First-principles data

Within r2SCAN+D3(BJ), an isolated sheet of α-GaGeTe (1-layer-thick film) is found to have a calculated direct band gap of 1.234 eV.
Within PBE+D3, substitutional P on the Se site (site 1 of 4) in SiSSe (P1, #1) (P doping level: 25%) is found to have a calculated max. energy gap near E_F of 1.366 eV and a calculated electronic gap between occupied and empty levels of 0.409 eV.
Within GGA-PBE, ZnSiSb2 (R3m) is found to have a unit cell dimension a of 4.337 Å, a c lattice constant of 21.07 Å, a D_calc of 4.891 g cm⁻³, a ⟨d_NN⟩ of 2.612 Å and a shortest interatomic distance d_min of 2.569 Å.
The (111) surface plane of vacancy-ordered double perovskite ZrCs2I6 (film 6.7 angstroms in thickness) was studied in HSE06@PBE, where its ionization potential equals 6.33 eV.
Within r²SCAN, Li2HCl (R-3m, #166) is found to have a C33 of 67.16 GPa and a C44 of 20.55 GPa.
A neutral O vacancy (site 2 of 4) in YScSi2O7 (C2) (33-atom cell, from the pure elements) was studied in SevenNet-0 (machine-learned potential), where its energy of formation equals 6.57 eV.
Within PET-OMAD-S+D3(BJ) (machine-learned potential), a neutral Al-site vacancy in SC16 AlAs (Al-rich environment, 32 atoms per supercell) is found to have an energy of formation of 2.62 eV.
InScYN3 (I4mm, #107) was studied in r²SCAN, where its hole eff. mass (directional harmonic avg.) equals 0.404 m₀.
The (10-11) surface plane of A7 Sb (film 18.0 angstroms in thickness) was studied in GGA-PBE, where its E_vac − E_F equals 4.49 eV. Experiment gives Sb (R-3m) a work function of 4.7 eV.
The (110) surface plane of delta-HfN (film 6.4 angstroms in thickness) was studied in GGA-PBE, where its surface formation energy equals 2.68 J/m².
Within DFT-LDA, Ga3AlB2P6 (Cm) (remark: doubtful: it includes the strain energy of another functional's geometry) is found to have a formation enthalpy of -0.28 eV per atom.
Within HSE06@PBE, the (001) surface plane of Si-I (d_slab = 10.9 Å, hydrogen termination) is found to have an EA of 3.54 eV.
Within MACE-MPA-0 (machine-learned potential), the (110) surface plane of Zr2Cu (I4/mmm, #139) (film 4.5 angstroms in thickness) is found to have a surface formation energy of 1.51 J/m².
A neutral Al vacancy (site 1 of 3) in Al3GaP4 (Cm) (32-atom cell) was studied in GGA-PBEsol, where its average outward displacement of the defect's nearest neighbors equals -0.041 Å and its displacement d_max of the most displaced host atom equals 0.124 Å.
Within optB88-vdW, WMoTeSSe2 (Pm) is found to have a hole eff. mass (directional harmonic avg.) of 1.058 m₀.
Within GGA-PBEsol, V2TiTaSi8 (C222, #21) is found to have a V/N of 13.3 Å³/atom.
Within r²SCAN, CoIrGeSi (P21, #4) is found to have a V/N of 12.7 Å³/atom.
Within r²SCAN, the (001) surface of B20 NiSi (P213) (8.9 Å film) (remark: doubtful: it includes the strain energy of another functional's geometry) is found to have a surface formation energy of 0.92 J/m².
Zr3S4Se2 (C2/m) was studied in DFT-LDA (remark: doubtful: the gap is so narrow that the bands may be inverted), where its hole eff. mass (directional harmonic avg.) equals 0.514 m₀.
Within r2SCAN+SOC, the (110) surface plane of body-centered cubic Mo (film 13.4 angstroms in thickness) is found to have an E_vac − E_F of 4.56 eV. Measurements on the (110) surface of Mo (Im-3m) find a work function of 4.95 eV ((110) face).
Within PET-OMat-S+D3(BJ) (machine-learned potential), the (11-20) surface plane of Ni2Y2SiTe (R3m, #160) (film 4.3 angstroms in thickness) is found to have a surface formation energy of 1.41 J/m².
Substitutional Bi on the S site in a sheet of ZrS2 (substitution level 1/24) was studied in GGA-PBEsol, where its unit cell dimension a equals 3.627 Å, its thickness d from the bottommost to the topmost atom equals 3.557 Å, its avg. dopant–NN distance (3 neighbors) equals 3.097 Å and its relative change in area per atom equals -0.297 %.
ordered Hf0.5Zr0.5N (P-6m2, #187) was studied in r²SCAN (remark: doubtful), where its mean carrier speed at the Fermi energy equals 4.749 10⁵ m/s.
ordered GaAs0.25Sb0.75 (Amm2, #38) was studied in HSE, where its calculated electronic gap between occupied and empty levels equals 0.061 eV.